First-principles data

At the LDA level, La2Ag4ZnGa (R-3m) shows a DOS near E_F (about ±0.2 eV) of 0.528 states/eV per atom.
At the LDA level, ordered Zr0.25Hf0.75Si (Pm) shows a DOS near E_F (about ±0.2 eV) of 0.246 states/eV per atom.
At the PBEsol level, barium iridate (BaIrO3) (Pm-3m) shows a DOS near E_F (about ±0.2 eV) of 0.847 states/eV per atom.
At the PBE level, RuNiGeSi (Pm) (-1% biaxial strain in the (001) plane) (remark: doubtful) shows a DOS near E_F (about ±0.2 eV) of 0.276 states/eV per atom.
According to r²SCAN, TiTaNb2N4 (P3m1) (+1.5% biaxial strain in the (0001) plane) has a DOS near E_F (about ±0.2 eV) of 0.293 states/eV per atom, an energy difference ΔE with respect to the unstrained lattice of 10.61 meV/atom and an avg. in-plane stress (+ = tension) of 10.56 GPa.
According to PBEsol, ordered NiAs0.5Sb0.5 (P-6m2) (+3% [11-20] uniaxial strain) has a DOS near E_F (about ±0.2 eV) of 0.565 states/eV per atom, a mean Fermi speed of 5.582 10⁵ m/s, an energy difference ΔE with respect to the unstrained lattice of 5.594 meV/atom and an axial stress under uniaxial loading (tensile positive) of 3.777 GPa.
At the WC level, La2MoN2O2 (P-6m2) (under an applied pressure of 1.5 GPa) shows a DOS near E_F (about ±0.2 eV) of 0.281 states/eV per atom and a max. atomic spin moment m_s of 0.776 μB.
At the AM05 level, ScFeGe (P-62m) shows a DOS near E_F (about ±0.2 eV) of 1.075 states/eV per atom, a spin polarisation in the vicinity of the Fermi level of -52.77 % and a max. atomic spin moment m_s of 1.933 μB. As measured, ScFeGe (P-62m) has an ordered moment of 0.53 μB (for Fe, at 4 K, by neutron diffraction, on a single crystal).